First-principles data

crystal  space group  case  method  volume per atom [Å3/atom]  measured
Nb2CN  P4/mmm  -  PET-OMAD-S (machine-learned potential)  10.7  -
ordered Ba0.75Sr0.25O  Pm-3m  -  DFT-LDA  19.7  -
MoReS2Se2  Cm  -1.6% uniaxial strain along [010]  PBE+D3(BJ)  18.1  -
MoTiN2  R-3m  -  DFT (PBEsol)  9.6  -
Zn3SeTe2  P-3m1  -  DFT (PBEsol)  21.1  -
TiNbMo2  Imm2  -1.6% uniaxial strain along [100]  PET-OMat-S (machine-learned potential)  16.4  -
Cs2MnSe2  Ibam  -  MACE-MPA-0 (machine-learned potential)  37.5  volume 36.33 Å³/atom (diffraction)
Sr2TiSnO6  I4/m  -  DFT (PBE)  13.0  -
Sb  I41/amd  -  r2SCAN meta-GGA  29.1  Sb (R-3m): volume 29.96 Å³/atom (4 K, diffraction)
GaSc3O6  R-3  at 12 GPa  DFT (PBE)  11.1  -
γ-trisilicon tetranitride  Fd-3m  -  DFT (PBE)  8.4  Si3N4 (P63/m): volume 10.40 Å³/atom (295 K, diffraction)
Rb4Cd2CS2  P4/mmm  -  DFT (PBE)  31.5  -
LuHf2Zr  Pmm2  -  DFT (PBE)  23.8  -
ilmenite-type manganese metastannate  -  -  rigid-ion Morse (force field)  12.2  volume 12.02 Å³/atom (diffraction)
TiCrP  P-62m  at 20 GPa  DFT-LDA  11.2  TiCrP (P-62m) at ambient pressure: volume 12.96 Å³/atom (diffraction)
ordered Ge2.5Si0.5N4  I-4  -3% biaxial strain in the (001) plane  MACE-MPA-0+D3(BJ) (machine-learned potential)  10.9  -
Pb3HgSnS5  I4mm  -  vdW-DF-cx  25.1  -
ZrPt6Si6  P6/mmm  at 10 GPa  SCAN  14.4  -
ZrNb3Si4  Pm  -  DFT (PBE)  16.0  -
AlWMo  Imm2  at 4 GPa  DFT (PBE)  15.5  -
RhCoAl2  P4/mmm  -  PET-OMat-S (machine-learned potential)  12.7  -
sodium monosulfide  P6_3/mmc  -  DFT (PBEsol)  20.0  Na2S (Fm-3m): volume 23.39 Å³/atom (diffraction)
hcp Cu  P63/mmc  -  PET-OMAD-S (machine-learned potential)  11.3  Cu (Fm-3m): volume 11.81 Å³/atom (diffraction)
Ga2NAs  P3m1  -  DFT (PBEsol)  16.6  -
sphalerite-type cadmium(II) selenide  -  -  Stillinger-Weber (force field)  27.7  CdSe (P63mc): volume 28.05 Å³/atom (diffraction)
RuRhAgAl  F-43m  -  DFT (PBEsol)  14.3  -
ZrSnS3Se  P3m1  -  PBE+D3(BJ)  22.9  -
Ta5Ge3  P6_3/mcm  -  DFT (PBEsol)  16.4  -
BaTiSb2  I4/mmm  -  DFT (PBEsol)  30.6  -
TiSi2C2Sn  P3m1  -  DFT (PBEsol)  14.1  -
elemental manganese  Fm-3m  at 6 GPa  MEAM (force field)  12.0  Mn (I-43m) at ambient pressure: volume 12.21 Å³/atom (298 K, diffraction)
AgInBi  Imm2  +1% uniaxial strain along [010]  PET-OMat-S (machine-learned potential)  25.7  -